DFT results

Crystal & Space group & System & Method & Remark & Result & experiment \\
\hline
Sn2STeSe2 & Cm, monoclinic & - & LDA & - & calculated band gap 0.90 eV & - \\
Sc4InAl2N7 & R3m, rhombohedral & - & r²SCAN & without LO-TO splitting & highest zone-center phonon 731 cm-1 & - \\
TiSnSe4 & P2221 & on the lattice of TiSnS4 & ωB97X & - & calculated band gap 5.93 eV & - \\
aluminum nitride & P4_2/mnm, tetragonal & (110) in-plane biaxial strain of -1% & GGA-PBEsol & - & lowest optical phonon at the zone centre (negative if imaginary) 138.4 cm⁻¹; mean lattice thermal conductivity at 300 K 223.3 W/(m K); lattice thermal conductivity across the c axis at 300 K 193.4 W/(m K); lattice thermal conductivity along the c axis at 300 K 283.0 W/(m K); mean lattice thermal conductivity at 300 K with a single isotope of each element 223.5 W/(m K) & unstrained AlN (2H, P63mc): thermal conductivity = 2.85 W/(cm K); unstrained AlN (P63mc): thermal conductivity = 180 W/(m K) (substrate ceramic); unstrained AlN (wurtzite, P63mc): thermal conductivity = 2.85 W/(cm K) (300 K, highest measured value) \\
Sn5S3Se2 & R-3m, rhombohedral & - & WC & - & formation energy -0.57 eV/atom & - \\
B4PAsSb2 & I-42m & +3% biaxial strain in the (001) plane & PBEsol on HSE06 bands+SOC & doubtful & electron mobility at 300 K (mean over directions) 1306 cm²/(V s); electron mobility at 300 K (in the strained plane, on average) 1835 cm²/(V s); electron mobility at 300 K (normal to the strained plane) 247.4 cm²/(V s); hole mobility at 300 K (mean over directions) 2728 cm²/(V s); hole mobility at 300 K (in the strained plane, on average) 2568 cm²/(V s); hole mobility at 300 K (normal to the strained plane) 3048 cm²/(V s) & - \\
HfNbMo6 & P4/mmm, tetragonal & - & GGA-PBEsol & - & elastic constant C33 420.2 GPa; elastic constant C44 77.52 GPa; Poisson's ratio (Hill average) 0.323; longitudinal speed of sound in a polycrystal 5.812 km/s; transverse speed of sound in a polycrystal 2.975 km/s; elastic Debye temperature 393.5 K & - \\
HfSnS2Te2 & P3m1, trigonal & - & optB88-vdW & - & formation energy -0.77 eV/atom & - \\
Hg3Zn2Se5 & Imm2, orthorhombic & - & r²SCAN+D4 & - & formation energy -0.47 eV/atom & - \\
cadmium selenide & P4_2/mnm, tetragonal & - & GAM & - & highest zone-centre vibration of the computed cell 170.8 cm⁻¹ & - \\
AuSn & Pnma, orthorhombic & - & HISS & - & volume 21.5 Å³/atom & AuSn (P63/mmc): volume = 22.35 Å³/atom (diffraction) \\
HfSe & P6_3/mmc, hexagonal & - & GGA-PBEsol & - & density of states within about 0.2 eV of the Fermi level 0.273 states/eV per atom; mean Fermi velocity 5.109 10⁵ m/s; Drude plasma energy (mean over directions) 3.532 eV; Drude plasma energy (in the basal plane) 3.488 eV; Drude plasma energy (along c) 3.619 eV; resistivity times mean free path, ρλ (mean over directions) 24.92 10⁻¹⁶ Ω m² & - \\
Ca2MgN2 & C2/m, monoclinic & (001) in-plane biaxial strain of -1% & MACE-MPA-0 (machine-learned potential) & - & energy relative to the unstrained cell 1.444 meV/atom; mean in-plane stress, positive in tension -1.346 GPa & - \\
CsCl-type cobalt monosilicide & - & (001) in-plane biaxial strain of -0.75% & PET-OMat-S (machine-learned potential) & - & volume 10.8 Å³/atom & - \\
Ca2ZnC3N6 & C2/m, monoclinic & under 16 GPa pressure & N12 & - & lowest optical phonon at the zone centre (negative if imaginary) 49.73 cm⁻¹ & - \\
MoSTe & Cm, monoclinic & under uniaxial strain of +3% in the [010] direction, other dimensions fixed & r²SCAN+D3(BJ) & - & lowest optical phonon at the zone centre (negative if imaginary) 80.39 cm⁻¹ & - \\
In2Ga3P5 & R3m, rhombohedral & - & GGA-PBEsol & - & volume 22.2 Å³/atom & - \\
Al4ZrSiO10 & Amm2 & - & r²SCAN & - & mean distance from Zr to its 6 nearest neighbours 2.085 Å & - \\
Hg3SSe2 & P3m1, trigonal & at the lattice parameters of Cd3SSe2 & GGA-PBEsol & - & lowest optical phonon at the zone centre (negative if imaginary) 15.19 cm⁻¹ & - \\
beryllium telluride & Cmc2_1, orthorhombic & - & LDA & - & volume 21.4 Å³/atom & - \\
TiFeCoSi & F-43m, cubic & (001) in-plane biaxial strain of +0.75% & r²SCAN & - & magnetic moment 0.25 μB/atom & unstrained TiFeCoSi (F-43m): saturation moment per atom = 0.3108 μB (magnetometry) \\
Zr4In3 & P6/mmm, hexagonal & - & AM05+SOC & - & density of states within about 0.2 eV of the Fermi level 0.408 states/eV per atom & - \\
Zr2PdGe & P4/mmm, tetragonal & - & GGA-PBEsol & - & volume 17.8 Å³/atom & - \\
1T-niobium disulfide & P-3m1, trigonal & - & r²SCAN+rVV10 & - & density of states within about 0.4 eV of the Fermi level 0.516 states/eV per atom & - \\